First-principles data

Co$_5$Ag$_2$Cu (P3m1, trigonal)
functional: EAM (force field)
C$_{44}$: 37.41 GPa
Poisson's ratio (Voigt–Reuss–Hill average): 0.361
speed of sound (longitudinal, polycrystalline): 4.703 km/s
aggregate shear-wave velocity V$_S$: 2.192 km/s
Debye temperature (elastic): 313.2 K

Fe (Fm-3m)
functional: DFT (LDA)
C$_{44}$: 282.5 GPa
Poisson's ratio (Voigt–Reuss–Hill average): 0.254
speed of sound (longitudinal, polycrystalline): 7.985 km/s
aggregate shear-wave velocity V$_S$: 4.588 km/s
Debye temperature (elastic): 713.8 K
observed: Fe (Im-3m): Poisson's ratio 0.293 (293 K), longitudinal speed of sound 5.85 km/s (plate (bulk) velocity), transverse speed of sound 3224 m/s, or 3.224 km/s (293 K, soft iron); Fe (phase not stated): Debye temperature 453 K (calorimetric, average over temperature range)

Ti2Mo2C3Si (P63/mmc)
functional: SevenNet-0 (machine-learned potential)
C$_{44}$: 81.08 GPa
Poisson's ratio (Voigt–Reuss–Hill average): 0.387
speed of sound (longitudinal, polycrystalline): 6.871 km/s
aggregate shear-wave velocity V$_S$: 2.949 km/s
Debye temperature (elastic): 436.3 K

CdS (P6$_3$mc, hexagonal), in the CdSe lattice
functional: PET-OMat-S (machine-learned potential)
C$_{44}$: 16.35 GPa
Poisson's ratio (Voigt–Reuss–Hill average): 0.225
speed of sound (longitudinal, polycrystalline): 3.553 km/s
aggregate shear-wave velocity V$_S$: 2.116 km/s
Debye temperature (elastic): 224.8 K
observed: unstrained CdS (P63mc): Poisson's ratio 0.364 (isotropic average of measured elastic constants), longitudinal speed of sound 4.25 km/s (single crystal, low temperature, resonant Brillouin scattering), Debye temperature 215 K (from elastic constants, low-temperature limit, T = 0); unstrained CdS (hexagonal, class 6mm, P63mc): C44 15 GPa; unstrained CdS (wurtzite, P63mc): transverse speed of sound 1.84 km/s

Mo$_3$Nb$_3$CN$_5$ (P4mm, tetragonal)
functional: PET-OMat-S (machine-learned potential)
C$_{44}$: 33.29 GPa
Poisson's ratio (Voigt–Reuss–Hill average): 0.360

body-centered tetragonal In
functional: DFT (LDA)
C$_{44}$: 12.14 GPa
observed: C44 6.51 GPa (single crystal, 300 K)

In8P2As3Sb3 (P3m1)
functional: MACE-MPA-0 (machine-learned potential)
C$_{44}$: 17.92 GPa
Poisson's ratio (Voigt–Reuss–Hill average): 0.321
theoretical Vickers hardness (H$_v$, empirical model): 2.962 GPa
speed of sound (longitudinal, polycrystalline): 3.771 km/s
aggregate shear-wave velocity V$_S$: 1.938 km/s
Debye temperature (elastic): 205.2 K

Ge$_7$C (P3m1, trigonal)
functional: PET-OMAD-S (machine-learned potential)
C$_{44}$: 39.63 GPa

ordered Mg$_{0.5}$Zn$_{0.5}$GeO$_3$ (R3, rhombohedral)
functional: SevenNet-0 (machine-learned potential)
C$_{44}$: 43.13 GPa
Poisson's ratio (Voigt–Reuss–Hill average): 0.323
speed of sound (longitudinal, polycrystalline): 6.843 km/s
aggregate shear-wave velocity V$_S$: 3.501 km/s
Debye temperature (elastic): 538.0 K

Fe$_{12}$Pt$_3$Pd (I4/mmm, tetragonal)
functional: MACE-MPA-0 (machine-learned potential)
C$_{44}$: 88.19 GPa
Poisson's ratio (Voigt–Reuss–Hill average): 0.373
speed of sound (longitudinal, polycrystalline): 4.500 km/s
aggregate shear-wave velocity V$_S$: 2.022 km/s
Debye temperature (elastic): 288.4 K

La$_2$FeO$_4$ (I4/mmm, tetragonal)
functional: PET-OMat-S (machine-learned potential)
C$_{44}$: 40.65 GPa
Poisson's ratio (Voigt–Reuss–Hill average): 0.321
speed of sound (longitudinal, polycrystalline): 5.163 km/s
aggregate shear-wave velocity V$_S$: 2.654 km/s
Debye temperature (elastic): 367.7 K

Al$_2$AgCu (P$\bar{6}$m2, hexagonal)
functional: PET-OMat-S (machine-learned potential)
C$_{44}$: 41.57 GPa
Poisson's ratio (Voigt–Reuss–Hill average): 0.349
speed of sound (longitudinal, polycrystalline): 4.910 km/s
aggregate shear-wave velocity V$_S$: 2.367 km/s
Debye temperature (elastic): 319.5 K